| Compound | Space group | System | Theory | Remark | Result | lab value |
|---|---|---|---|---|---|---|
| W₂MoO₉ | Cmmm | - | PBE | - | isotropic shear modulus μ (Hill approximation) 109.1 GPa; VRH Young's modulus 269.9 GPa | - |
| ScTaCd₂As₂ | F222 | - | PET-OMAD-S (machine-learned potential) | - | isotropic shear modulus μ (Hill approximation) 36.95 GPa; VRH Young's modulus 99.49 GPa; Hill-averaged Poisson ratio 0.346; speed of sound (longitudinal, polycrystalline) 4.176 km s⁻¹; polycrystalline transverse sound velocity 2.025 km s⁻¹; Debye temperature derived from elastic moduli 256.4 K | - |
| TaMoC₂ | P4/mmm | - | r²SCAN | - | ΔEf -0.3 eV/atom | - |
| ScBN₂ | C2/m | (001)-plane biaxial strain: +2.4% | LDA | - | density of states within about 0.2 eV of the Fermi energy 0.099 states/eV per atom | - |
| B2 AlRu | - | - | PBEsol | - | calculated density 8.037 g/cm3; avg. NN distance rNN 2.581 Å; unit-cell edge length a 2.980 Å; mean distance d_avg of the 8 nearest atoms from the Al site 2.581 Å | density 7.87 g/cm³ (CsCl type (B2), theoretical density), a = 2.992 Å (diffraction) |
| carbon dioxide | P6₂22 | 12 GPa | r²SCAN | - | volume per atom 8 Å³ per atom | CO2 (Pa-3) at ambient pressure: volume 14.82 Å³/atom (150 K, diffraction) |
| Al₅P₃As₂ | I-4m2 | - | GFN1-xTB (tight binding) | - | wavenumber of the lowest-lying optical phonon at the Brillouin zone centre (negative if imaginary) 56.71 1/cm | - |
| AuAg | Pm-3m | - | PBE+SOC | doubtful: it includes the strain energy of another functional's geometry | relative energy E_rel vs. the CuPt-type polymorph 35.17 meV/atom | - |
| Al₄P₃As | R3m | shear strain of +4.5% between the [1-100] and [0001] directions | PBE | - | static k value 11 | - |
| Mn2PI | Cm | - | r²SCAN | doubtful: it includes the strain energy of another functional's geometry | ΔEf -0.6 eV/atom | - |
| clausthalite (lead(II) selenide) | - | 4 GPa | PET-OMAD-S (machine-learned potential) | - | volume per atom 26 Å³ per atom | PbSe (Fm-3m) at ambient pressure: volume 28.45 Å³/atom (120 K, diffraction) |
| Nb₃Ru₃SnGeSi₂ | Pm | - | rev-vdW-DF2 | - | density of states within about 0.2 eV of the Fermi energy 0.560 states/eV per atom | - |